PBEsol predicts that a nanosheet of BiSbTe3 has an a of 4.279 Å, a cell parameter along the b axis of 7.426 Å and a thickness excluding van der Waals radii of 7.433 Å.
PBE gives NaAlAsI (Fmmm) an a of 6.911 Å, a cell parameter along the b axis of 11.09 Å, a length of lattice vector c of 11.72 Å, a volumetric mass density of 3.725 g/cm^3, a mean distance to the closest neighbouring atom of 2.771 Å and a minimum nearest-neighbour distance of 2.438 Å.
r²SCAN gives a P-on-C substitution (P_C) (site 3 of 10) in TiSiC2 (Cm) (substituted fraction x = 1/20) an a of 26.88 Å, a cell parameter along the b axis of 3.211 Å, a length of lattice vector c of 5.590 Å, a mean distance between the dopant and its 4 nearest neighbours of 2.257 Å and a ΔV/V (per-atom volumes) of 2.765 %.
r²SCAN gives α-Ga2O3 (R-3c) an a of 4.998 Å, a length of lattice vector c of 13.47 Å, a volumetric mass density of 6.407 g/cm^3, a mean distance to the closest neighbouring atom of 1.932 Å and a minimum nearest-neighbour distance of 1.932 Å. Experiment gives Ga2O3 (R-3c) a = 4.979, c = 13.429 Å (α (corundum type), 297 K, X-ray diffraction) and a density of 6.44 g/cm³ (α, X-ray density).
PBEsol predicts that a Ga-on-Sn substitution (Ga_Sn) in MgAg2SnS4 (I-4) (substituted fraction x = 1/4) has an a of 5.726 Å, a length of lattice vector c of 11.12 Å, a mean distance between the dopant and its 4 nearest neighbours of 2.282 Å and a ΔV/V (per-atom volumes) of -1.729 %.
r²SCAN gives HfZrC (Pmn21) an a of 3.382 Å, a cell parameter along the b axis of 5.457 Å and a length of lattice vector c of 5.453 Å.
PBEsol predicts that alpha-Bi has an a of 4.525 Å, a length of lattice vector c of 11.64 Å, a volumetric mass density of 10.08 g/cm^3, a mean distance to the closest neighbouring atom of 3.081 Å and a minimum nearest-neighbour distance of 3.081 Å. Experimentally, it has a = 4.546, c = 11.862 Å (hexagonal axes, 298 K, asymmetric X-ray film method) and a density of 9.78 g/cm³.
PBE gives L10 NiZn an a of 2.715 Å and a length of lattice vector c of 3.283 Å. Experimentally, it has a = 3.87 Å (L1_0, face-centred tetragonal cell).
PBE+D3(BJ) predicts that Td-WTe2 has an a of 3.482 Å, a cell parameter along the b axis of 6.263 Å, a length of lattice vector c of 13.49 Å, a volumetric mass density of 9.915 g/cm^3, a mean distance to the closest neighbouring atom of 2.740 Å and a mean layer spacing of 6.743 Å. Experimentally, it has a = 3.496, b = 6.282, c = 14.073 Å (orthorhombic Td, earlier experimental lattice parameter, on the paper's own axes) and a density of 9.44 g/cm³ (orthorhombic).
PBEsol gives Cu substituting for Co (site 2 of 4) in Ti2NbCo8Al (Pmm2) (1 in 16) an a of 4.633 Å, a cell parameter along the b axis of 4.650 Å, a length of lattice vector c of 6.569 Å, a mean distance between the dopant and its 6 nearest neighbours of 2.342 Å and a ΔV/V (per-atom volumes) of 0.580 %.
PBEsol predicts that NbVC (P3m1) has an a of 2.999 Å and a length of lattice vector c of 4.718 Å.
r²SCAN gives TaNb2WRu2 (P4mm) an a of 3.192 Å and a length of lattice vector c of 9.520 Å.
PBEsol predicts that Al2PSb (R3m) has an a of 4.105 Å, a length of lattice vector c of 20.24 Å, a volumetric mass density of 3.485 g/cm^3, a mean distance to the closest neighbouring atom of 2.450 Å and a minimum nearest-neighbour distance of 2.372 Å.
PBE+D3(BJ) predicts that Cl substituting for S (site 3 of 3) in MoReS3Te (P3m1) (16.7% Cl) has an a of 3.174 Å, a length of lattice vector c of 12.86 Å, a mean distance between the dopant and its 3 nearest neighbours of 2.578 Å and a ΔV/V (per-atom volumes) of 1.142 %.
r²SCAN predicts that a Ga-on-Mg substitution (Ga_Mg) in MgHg2STe2 (P3m1) (substituted fraction x = 1/4) has an a of 4.497 Å, a length of lattice vector c of 10.81 Å, an average distance from the dopant site to its nearest neighbor of 2.281 Å and a ΔV/V (per-atom volumes) of 0.335 %.
PBEsol gives NaSbSeTe (R3m) an a of 4.219 Å and a length of lattice vector c of 21.79 Å.
LDA gives Bi3SbS2Te4 (Cm) an a of 19.42 Å, a cell parameter along the b axis of 4.195 Å, a length of lattice vector c of 7.254 Å, a volumetric mass density of 7.514 g/cm^3, a mean distance to the closest neighbouring atom of 2.880 Å and a cell angle beta (conventional cell) of 98.20 degrees.
PBEsol gives an O-on-C substitution (O_C) (site 3 of 3) in monoclinic Nb6C5 (6.67% O substitution) an a of 5.434 Å, a cell parameter along the b axis of 9.437 Å, a length of lattice vector c of 5.428 Å, a mean distance between the dopant and its 6 nearest neighbours of 2.266 Å and a ΔV/V (per-atom volumes) of -0.245 %.
PBE predicts that Cu2O (Cmme) (with +2.4% equibiaxial strain applied parallel to (110)) (remark: doubtful) has an a of 5.840 Å.
PBEsol gives GeSi3O8 (C2) an a of 7.102 Å, a cell parameter along the b axis of 7.097 Å and a length of lattice vector c of 6.998 Å.
PBE predicts that Fe2PtNi9 (P-3m1) has an a of 5.076 Å, a length of lattice vector c of 6.198 Å, a volumetric mass density of 10.03 g/cm^3, a mean distance to the closest neighbouring atom of 2.495 Å and a minimum nearest-neighbour distance of 2.474 Å.
PBE predicts that a Si-on-Al substitution (Si_Al) (next to 3 Al and 3 Mg) in BaMg2Al2 (Cm) (substituted fraction x = 1/12) has an a of 13.58 Å, a cell parameter along the b axis of 4.456 Å, a length of lattice vector c of 10.26 Å, a mean distance between the dopant and its 6 nearest neighbours of 2.775 Å and a ΔV/V (per-atom volumes) of -1.057 %.
PBE predicts that Sr2NiTeO6 (I4/m) has an a of 5.595 Å and a length of lattice vector c of 8.187 Å.
PBEsol gives an Au-on-Pt substitution (Au_Pt) in PtNiCu6 (P4/mmm) (substituted fraction x = 1/4) an a of 3.621 Å, a length of lattice vector c of 7.181 Å, a mean distance between the dopant and its 12 nearest neighbours of 2.607 Å and a ΔV/V (per-atom volumes) of 0.462 %.
r²SCAN predicts that YPtSb (F-43m) has an a of 6.585 Å. In experiments on it, a = 6.532 Å (powder).
r²SCAN+D3(BJ) predicts that monoclinic MoTe2 has an a of 6.328 Å, a cell parameter along the b axis of 3.500 Å and a length of lattice vector c of 13.94 Å. Experimentally, MoTe2 (P21/m) has a = 6.327, b = 3.475 Å (1T' monoclinic, XRD, on the paper's own axes).
PBEsol gives a Mn-on-Ni substitution (Mn_Ni) in C15 CaNi2 (6.25% Mn substitution) an a of 7.105 Å, a mean distance between the dopant and its 6 nearest neighbours of 2.482 Å and a ΔV/V (per-atom volumes) of 1.361 %.
PBE predicts that Ag substituting for Mg in Mg2CdAs2 (P-4m2) (8.33% Ag) has an a of 3.931 Å, a length of lattice vector c of 7.153 Å, a mean distance between the dopant and its 11 nearest neighbours of 3.116 Å and a ΔV/V (per-atom volumes) of -0.056 %.
PBE predicts that an As-on-Te substitution (As_Te) (next to 2 Hg and 2 Zn) in CdHg2ZnTe4 (Pmm2) (25% As substitution) has an a of 4.429 Å, a cell parameter along the b axis of 9.103 Å, a length of lattice vector c of 6.443 Å, a mean distance between the dopant and its 4 nearest neighbours of 2.558 Å and a ΔV/V (per-atom volumes) of -6.569 %.
PBEsol predicts that HFeSe2 (Pnma) has an a of 11.93 Å, a cell parameter along the b axis of 3.520 Å, a length of lattice vector c of 5.427 Å, a volumetric mass density of 6.262 g/cm^3, a mean distance to the closest neighbouring atom of 1.869 Å and a minimum nearest-neighbour distance of 1.618 Å.
PBEsol gives ZrO2 (Pnma) an a of 6.490 Å, a cell parameter along the b axis of 4.005 Å, a length of lattice vector c of 9.678 Å, a volumetric mass density of 3.253 g/cm^3, a mean distance to the closest neighbouring atom of 1.992 Å and a minimum nearest-neighbour distance of 1.949 Å. In the lab, ZrO2 (α, monoclinic, P21/c) shows a density of 5.68 g/cm³ (293 K).
r²SCAN gives an Al-on-Si substitution (Al_Si) (site 1 of 5) in GeSi5 (Cmc21) (substituted fraction x = 1/30) an a of 3.823 Å, a cell parameter along the b axis of 10.83 Å, a length of lattice vector c of 12.81 Å, a mean distance between the dopant and its 4 nearest neighbours of 2.463 Å and a ΔV/V (per-atom volumes) of 0.343 %.